Calculated properties

hybrid DFT (HSE06) run on dipotassium trisulfide (space group Cmc21, no. 36), uniaxially strained by +2.4% along [100] finished: computed direct band gap = 2.295 eV
PBEsol+D3 run on rock-salt ZnO (space group Fm-3m) finished: computed direct band gap = 2.206 eV; vs lab value: ZnO (P63mc): band gap 3.4 eV (298 K)
GW (G₀W₀@r2SCAN) run on C4H8N2O3 (space group P21), at 3 GPa finished: computed direct band gap = 7.570 eV
vdW-DF-cx run on elemental fluorine (space group I4/m, no. 87) finished: computed direct band gap = 2.649 eV
hybrid DFT (HSE06) run on tetragonal strontium hafnium oxide, under 3 GPa finished: computed direct band gap = 5.777 eV, m_h* (harmonic average over directions) = 2.091 m0; vs lab value: SrHfO3 (Pnma): band gap 6.1 eV (film, spectroscopic ellipsometry)
HSE06+D3(BJ) run on C18H16N2O4 (space group P-1, no. 2), under 1.5 GPa finished: computed direct band gap = 3.465 eV, m_h* (harmonic average over directions) = 3.060 m0
GLLB-SC run on HfAl2F8 (space group C2/m, no. 12), (010) plane strained biaxially by -1% finished: computed direct band gap = 4.983 eV
HSEsol run on radium oxide (space group P63mc, no. 186) finished: computed direct band gap = 2.726 eV, G_VRH = 5.38 GPa, E_Hill = 15.17 GPa, energy relative to the rock-salt phase = 45.15 meV per atom, ν_VRH = 0.410, longitudinal wave speed c_L in a polycrystal = 2.194 km/s
mBJ run on Rh2O3(II)-type gallia finished: computed direct band gap = 4.653 eV; vs lab value: Ga2O3 (β, C2/m): smallest direct gap 4.9 eV (ARPES)
LC-ωPBE run on LaAlP2O6 (space group R-3m, no. 166) finished: computed direct band gap = 9.753 eV
rVV10 run on C2H12Ga2N2 (space group P21/c, no. 14), under 1.5 GPa finished: computed direct band gap = 4.528 eV
DFT-PBEsol run on AgZnSeH (space group R-3m, no. 166) finished: computed direct band gap = 1.542 eV
DFT-PBEsol run on BN (space group F-43m), +2% biaxial strain in the (111) plane, other dimensions held finished: computed direct band gap = 8.384 eV; vs lab value: BN (hexagonal (layered), P63/mmc): smallest direct gap 6.42 eV (film, 300 K, photocurrent excitation spectroscopy)
DFT (r2SCAN) run on Li2HgSnS2Se2 (space group Fmm2, no. 42) finished: computed direct band gap = 1.383 eV
hybrid DFT (HSE06) run on Cd2Sn3ZnO6 (space group P4mm, no. 99) finished: computed direct band gap = 1.642 eV
hybrid DFT (HSE06) run on lutetium orthophosphate (space group I41/amd, no. 141), lattice parameters set to LuSbO4 values finished: computed direct band gap = 5.904 eV, median of the optical transition energies = 12.38 eV